First-principles data

F₂HK₃ [P-3m1]; LDA; volume: 18.1 Å³ per atom
HfNi₆Sc₃Zr₂ [C2/m], +2% equibiaxial strain in (001); PET-MAD-S 1.6 (machine-learned potential); volume: 16.1 Å³ per atom
IrV₇ [I4/mmm]; SG4; volume: 13.0 Å³ per atom
LaMgPtGe2 [I-4m2]; PET-OMat-S (machine-learned potential); volume: 20.4 Å³ per atom
LiNa₃O₄Sr₂ [Cm]; r2SCAN; volume: 14.5 Å³ per atom
Ag₂AlGaS₄ [I-4]; HSE06; volume: 21.5 Å³ per atom
BeMgSb₄Sn₂ [I-42m]; r2SCAN; volume: 31.2 Å³ per atom
Al₂Pd₃ [I4/mmm]; LDA; volume: 13.8 Å³ per atom
hexagonal BMg₃N₃, +1.5% equibiaxial strain in (0001); r²SCANh; volume: 12.6 Å³ per atom; vs experimental value: unstrained BMg3N3 (P63/mmc): volume 12.46 Å³/atom (diffraction)
BiCuSn [P6₃mc], at 1 GPa; r2SCAN; volume: 24.3 Å³ per atom
CsI₅Na₄ [Immm]; PET-MAD-S 1.6 (machine-learned potential); volume: 38.6 Å³ per atom
GeMg₄N₈Si₃ [P1]; r2SCAN; volume: 10.9 Å³ per atom
CdMg₂O₄Zn [P-4m2]; r2SCAN; volume: 12.8 Å³ per atom
Ti3WPd2 [Cmmm]; r²SCAN+SOC; volume: 15.6 Å³ per atom
beta-Ga2Se3 [Cc], +1.5% biaxial strain in the (010) plane; r2SCAN; volume: 25.8 Å³ per atom; vs experimental value: unstrained Ga2Se3 (Cc): volume 24.56 Å³/atom (diffraction)
Bi₂Ga₄PSb [I-4]; PBEsol; volume: 27.5 Å³ per atom